First-principles data

According to r²SCAN+rVV10, monoclinic Au6Pd2Cr (space group C2/m) (remark: not the ground state) has a net magnetic moment μ of 0.46 Bohr magnetons per atom. At the r2SCAN meta-GGA level, TiWCo2Si4 (space group P2/m) shows a net magnetic moment μ of 0.13 Bohr magnetons per atom. According to DFT (PBEsol), Mn4OsSi (space group P2/m) (remark: doubtful: it relaxed to a cell whose proportions differ from the given one's by over 8%) has a net magnetic moment μ of 0.16 Bohr magnetons per atom. According to r2SCAN meta-GGA, a (110)-oriented slab of ZnAgTi4 (about 8 Å thick, with Li for the outermost Ag) has a net magnetic moment μ of 0.46 Bohr magnetons per atom. According to r2SCAN meta-GGA, orthorhombic V2SrBa3O8 (space group Amm2) has a net magnetic moment μ of 0.14 Bohr magnetons per atom. According to HSE06 hybrid DFT, the (0 0 1) surface of monoclinic VSiO3 (space group C2/c) (9.9 Å film) (remark: not the ground state) has a net magnetic moment μ of 0.50 Bohr magnetons per atom. At the DFT (PBEsol) level, a (10-10)-oriented slab of Ga3Co2RhZr3 (about 12 Å thick (on the ordered crystal's own axes), with Mn for the outermost Co) shows a net magnetic moment μ of 0.02 Bohr magnetons per atom. According to HSE06 hybrid DFT, tetragonal AlPrGe (space group I4_1md) has a net magnetic moment μ of 0.67 Bohr magnetons per atom. Measurements on AlPrGe (I41md) find a saturation moment per atom of 0.8167 μB (along c, 2 K, saturation magnetization). According to r2SCAN meta-GGA, the (1 1 1) surface of cubic Rh6Fe2B (space group Fm-3m) (4.5 Å film) has a net magnetic moment μ of 1.19 Bohr magnetons per atom. At the DFT (PBEsol) level, the (1 1 0) surface of tetragonal Cu2CoRuTi4 (space group P4mm) (4.3 Å film) shows a net magnetic moment μ of 0.00 Bohr magnetons per atom. According to MS-PBEl, rhombohedral Pt4Fe (space group R-3m) has a net magnetic moment μ of 0.76 Bohr magnetons per atom. At the HSE06 hybrid DFT level, Co8SiGe3 (space group Pm) (remark: doubtful: the cells may be in different spin or electronic states, so their differences needn't come from the stated change) shows a net magnetic moment μ of 0.78 Bohr magnetons per atom. According to DFT-LDA, the (1 1 0) surface of tetragonal ZnCo4 (space group I4/m) (11.8 Å film) has a net magnetic moment μ of 1.21 Bohr magnetons per atom. At the HSE06 hybrid DFT level, GdRu2B2 (space group Fddd) shows a net magnetic moment μ of 1.40 Bohr magnetons per atom. According to BEEF-vdW, a (010)-oriented slab of Ir5Mn (about 11 Å thick, with Co for the outermost Ir) has a net magnetic moment μ of 0.93 Bohr magnetons per atom. According to r2SCAN meta-GGA, the (1 1 0) surface of orthorhombic Pt3Co (space group Pmmm) (6.6 Å film) has a net magnetic moment μ of 0.87 Bohr magnetons per atom. According to r2SCAN meta-GGA, hexagonal Pt3Mn (space group P6_3/mmc) has a net magnetic moment μ of 1.18 Bohr magnetons per atom. When Pt3Mn (Pm-3m) is measured, the net moment is 1.01 μB/atom (give or take 0.08, on a bulk sample). At the r2SCAN meta-GGA level, Mn4Co8Al2SnSi (space group C2/m) shows a net magnetic moment μ of 1.14 Bohr magnetons per atom. According to HISS, the (1 1 0) surface of cubic ZnPdRhFe (space group F-43m) (4.2 Å film) has a net magnetic moment μ of 1.05 Bohr magnetons per atom. At the r2SCAN meta-GGA level, the (1 0 0) surface of tetragonal NiPdCo2 (space group I-4m2) (5.4 Å film) shows a net magnetic moment μ of 1.28 Bohr magnetons per atom. According to PBEsol+SOC, orthorhombic CoNdGe2 (space group Cmcm) has a net magnetic moment μ of 0.79 Bohr magnetons per atom. At the HSE06 hybrid DFT level, ZrFe3B2 (space group P6/mmm) shows a net magnetic moment μ of 1.24 Bohr magnetons per atom. According to DFT (PBEsol), Rb2MnHgCl6 (space group Fm-3m) (remark: not the ground state) has a net magnetic moment μ of 0.50 Bohr magnetons per atom. According to DFT (PBEsol), the (11-20) surface of Co3Pt3Ni (space group R3m) (6.6 Å film) has a net magnetic moment μ of 1.06 Bohr magnetons per atom.